| Formula | Space group | System | Functional | Remark | Result | lab value |
|---|---|---|---|---|---|---|
| PdMn8 | I4/mmm | in the PdNi8 lattice | DFT-PBEsol | - | lowest optical phonon at the zone centre (negative if imaginary) 130.5 cm⁻¹ | - |
| Cd2Be2SeTe3 | P3m1 | - | DFT-PBEsol | - | formation energy -0.30 eV/atom | - |
| AlPbO3 | P-31m | in the AlGeO3 lattice | DD-PBE0+SOC | - | calculated smallest direct gap 2.842 eV | - |
| BaPd2 | P6/mmm | - | optB88-vdW | - | volume 26.0 Å³/atom | - |
| Ba2AuTlO4 | P4/mmm | - | DFT-PBEsol | without LO-TO splitting | highest zone-center phonon frequency 655 cm-1 | - |
| GaAl3AsSb3 | Amm2 | - | PET-OMAD-S (machine-learned potential) | - | lowest optical phonon at the zone centre (negative if imaginary) 48.56 cm⁻¹ | - |
| monoclinic Y2O3 | C2/m | +2.25% uniaxial strain along [100], other dimensions held | DFT (LDA) | - | calculated smallest direct gap 4.088 eV | unstrained Y2O3 (bixbyite, Ia-3): band gap = 5.5 eV |
| Ti4ZrCu | P4/mmm | - | DFT-r2SCAN | - | volume 17.2 Å³/atom | - |